Computed values

Compound  Space group  Functional  Remark  Calculated band gap [eV]  experiment
Ag1 F6 Mo1 Na1  P-31c  r²SCAN+U  -  1.80  -
As1 Ce1 Rh1  Pnma  r2SCAN  -  0.08  -
Bi1 Ir1 Ti1  F-43m  HSE06  -  1.38  -
rhodonite (CaMn4Si5O15)  -  r²SCAN+U  -  3.38  -
Ac1 Ag1 O2  R-3m  r²SCANh  -  3.70  -
B2 F7 Na1  P2_1  r2SCAN  -  9.17  -
Sm3Lu3MoTe2  P-62m  PBEsol  4f levels left out  0.00  -
Li1 O6 Sc1 Si2  P2_1/c  DD-r²SCANH  -  9.18  -
thorium titanate (ThTi2O6)  C2/m  HSE06  -  4.72  -
strontium bromide iodide (SrIBr)  P2_1/c  r²SCAN+rVV10  -  4.54  SrIBr (Pnma): optical gap = 5.7 eV (78 K)
LaSc(BO3)2  R-3c  HSE06  -  6.85  -
Cs1 Cu1 I2  I-42d  HSE06  -  2.82  -
Au9 Na2 Zn8  R-3m  r2SCAN  -  0.00  -
fluorosilane (SiH3F)  Cmc2_1  HSE06  -  7.14  -
Nb2 S2 Ta3  I4/mmm  r²SCAN+rVV10  -  0.00  -
Pd3 S4 Se2  P-1  HSE06  -  1.76  -